crystal  symmetry  system  measured  theory  remark  computed widest gap near the Fermi level [eV]  computed gap between filled and empty levels [eV]
SnSi<sub>5</sub>C<sub>6</sub>  P3m1  -  -  GGA-PBE  -  0.764  0.764
Al<sub>14</sub>GeP<sub>12</sub>As<sub>3</sub>  Cm  -  -  DFT-LDA  -  0.955  0.000
marcasite-type ruthenium diarsenide  -  -  band gap 0.69 eV (powder, temperature-dependent resistivity)  AM05+U  -  0.490  0.490
Ge2SiN4  Cc  -  -  HSE03  -  3.583  3.583
ordered W<sub>0.5</sub>Mo<sub>0.5</sub>S<sub>0.25</sub>Se<sub>1.75</sub>  Cm  -  -  r2SCAN+D3(BJ)  -  0.894  0.894
21R-silicon carbide  -  -  band gap 2.86 eV (21R, 4.2 K, indirect, exciton gap (exciton binding energy not added))  revPBE+D3(BJ)  -  1.892  1.892
Sr2ZrTiO6  I4/m  -  -  WC  -  2.619  2.619
AlScIn<sub>2</sub>O<sub>6</sub>  P-6m2  -  -  GGA-PBE  -  2.227  2.227
Li<sub>5</sub>PCl<sub>2</sub>  P2/m  -  -  GGA-PBE  -  1.678  1.678
ordered Na<sub>0.5</sub>Li<sub>0.5</sub>Ta<sub>0.5</sub>Nb<sub>0.5</sub>O<sub>3</sub>  R3  zinc at the sodium position, 1 in 4  -  r²SCAN  -  3.277  0.000
potassium phosphide (K<sub>3</sub>P)  P6<sub>3</sub>/mmc  neutral phosphorus monovacancy, 24-atom cell  -  GGA-PBE  doubtful: the moment doesn't fit the electron count, so bands are partly filled on this k-mesh  0.369  0.000
ordered KMg<sub>0.5</sub>Zn<sub>0.5</sub>F<sub>3</sub>  I4/mmm  cesium at the potassium position, 1 in 6  -  HSE06@PBE  -  7.771  7.771